DFT results

Na2NiVO4 (space group Imma) was studied in r²SCAN, where its max. atomic spin moment ms equals 1.630 μ_B.
Within MACE-MPA-0 (machine-learned potential), monoclinic Co3Ni2Si10 (space group C2/m) is found to have a V/N of 13 Å3/atom.
Within GGA-PBE, monoclinic N3Ta5V (space group Cm) is found to have an electronic density of states near the Fermi level (within about 0.2 eV) of 0.419 states/eV per atom.
Within GGA-PBE, L10 GaTi (+2.4% uniaxial strain along [001]) is found to have a lowest zone-center optical phonon frequency (negative if imaginary) of 181.7 1/cm.
monoclinic InLi4O6V (space group Cm) was studied in LDA (remark: doubtful: it includes the strain energy of another functional's geometry), where its formation energy from the elements equals -2.3 eV per atom.
monoclinic GeSiTiV (space group Pm) (+0.8% biaxial strain in the (010) plane) was studied in PET-MAD-S 1.6 (machine-learned potential), where its V/N equals 15 Å3/atom.
trigonal GaInSb2 (space group P3m1) (at 0.5 GPa) was studied in GGA-PBE, where its lowest zone-center optical phonon frequency (negative if imaginary) equals 31.65 1/cm.
BaSrSb4O12 (space group P2/m) was studied in MACE-MPA-0+D3(BJ) (machine-learned potential), where its formation energy from the elements equals -2.2 eV per atom.
hexagonal Ga2NP (space group P-6m2) was studied in PBE+D3(BJ), where its density ρ equals 4.465 g/cm^3, its average distance from each atom to its closest neighbor equals 2.111 Å, its a equals 3.657 Å, its c-axis length equals 5.924 Å and its ⟨dNN⟩ (Ga site, 3-fold coordination) equals 2.111 Å.
cubic CPbSc3 (space group Pm-3m) (-0.75% biaxial strain in the (001) plane) was studied in PET-MAD-S 1.6 (machine-learned potential), where its strain energy per atom equals 1.402 meV/atom and its average in-plane stress (tensile positive) equals -1.665 GPa.
cubic Ge3N4 (space group I-43d) was studied in r²SCAN, where its average electronic part of the relative permittivity equals 5.347, its zero-frequency electronic refractive index (directional average) equals 2.312 and its ne − no equals 0.000. In the lab, Ge3N4 (Fd-3m) shows a refractive index of 2.4 (Brillouin scattering combined with laser ultrasonics).
Within GFN1-xTB (tight binding), a sheet of PtSe2 (+1% uniaxial strain in its plane, at right angles to a shortest lattice vector, other dimensions held) (remark: doubtful) is found to have a conduction-band effective mass of 0.45 m0.
hexagonal OP2V4 (space group P-6m2) (at 10 GPa) was studied in GGA-PBEsol, where its a equals 3.429 Å, its c-axis length equals 8.296 Å, its density ρ equals 5.539 g/cm^3, its average distance from each atom to its closest neighbor equals 2.054 Å, its minimum distance from P to its nearest neighbors equals 2.204 Å and its first-shell P bond distance (max.) equals 2.842 Å.
orthorhombic FeNiPdPt (space group Pmmm) was studied in r²SCAN, where its electronic density of states near the Fermi level (within about 0.2 eV) equals 0.542 states/eV per atom, its ⟨vF⟩ equals 4.123 10⁵ m/s, its spin polarization near the Fermi level equals -55.68 % and its max. atomic spin moment ms equals 3.567 μ_B.
monoclinic ZrO2 (space group P21/c) was studied in r²SCAN, where its minimum distance from Zr to any other atom equals 2.054 Å.
antifluorite Cl6K2Sn was studied in GGA-PBEsol (remark: doubtful), where its hole effective mass (harmonic mean over directions) equals 1.354 m0.